Calculated properties

1. wurtzite GaP in P63mc, hexagonal, sheared by +3.6% between the [0001] and [11-20] axes: GW (G₀W₀@PBEsol) calculated band gap 2.0 eV [expt.: GaP (P63mc): band gap 2.19 eV (nanostructure, film, 10 K, photoluminescence excitation)]
2. TaTi3Si2Ge2 in Pmmm, orthorhombic: r²SCAN+rVV10 calculated band gap 0.0 eV
3. rock-salt RbBr in Fm-3m: PBE0@PBE calculated band gap 6.3 eV [expt.: band gap 7.2 eV (NaCl structure)]
4. MnTi2ZrO6 (manganese titanium zirconium oxide) in R3, rhombohedral: DFT-LDA (remark: doubtful) calculated band gap 0.0 eV
5. PbTiO3 (lead titanium oxide) in P4mm, tetragonal, biaxial ε_∥ = +1.2%, (001) plane: GW (G₀W₀@PBE) calculated band gap 3.0 eV
6. rock salt AgBr in Fm-3m, cubic, under 1 GPa pressure: GW (G₀W₀@PBE) calculated band gap 1.8 eV [expt.: AgBr (Fm-3m) at ambient pressure: band gap 2.8 eV (probably from optical gap)]
7. CO2 in C2, monoclinic: PW91 calculated band gap 7.2 eV
8. ordered NbW0.5Mo0.5O4 in C2/m, monoclinic, biaxial ε_∥ = +2.4%, (100) plane: HSE calculated band gap 0.0 eV
9. CaRuO3 (calcium ruthenium oxide) in I4/mcm, tetragonal: HSE calculated band gap 0.0 eV [expt.: CaRuO3 (Pnma): band gap 0 eV (a metal, no gap)]
10. HfSiO4 in Cmmm, orthorhombic, in the TiSiO4 lattice: GGA-PBEsol calculated band gap 1.7 eV [expt.: unstrained HfSiO4 (amorphous): band gap 6.0 eV]
11. In3Ga3As5Sb in Cm, monoclinic, ε_[010] = +0.75%, uniaxial: DFT-LDA calculated band gap 0.0 eV
12. Ti2Nb3Mo3 intermetallic in Pmm2, orthorhombic, biaxial ε_∥ = +1.2%, (010) plane: r²SCAN+rVV10 calculated band gap 0.0 eV
13. CaAl2Si2-type BaCd2As2: HSE03 calculated band gap 0.8 eV [expt.: band gap 0.73 eV (powder, photoluminescence)]
14. ordered Si0.5Ge0.5 in Cm, monoclinic: GGA-PBEsol calculated band gap 0.4 eV [expt.: Si0.5Ge0.5 (alloy, amorphous): optical gap 1.45 eV (film, hydrogenated a-Si,Ge:H, about 50 at.% Ge, glow discharge, Tauc plot)]
15. Hf4Ti2C3N3 in Pm, monoclinic, sheared by +6.75% between the [001] and [010] axes: GGA-PBE calculated band gap 0.0 eV
16. β-BeO, biaxial ε_∥ = -1%, (001) plane: HSE06@PBE calculated band gap 9.2 eV [expt.: unstrained BeO (P63mc): band gap 10.6 eV]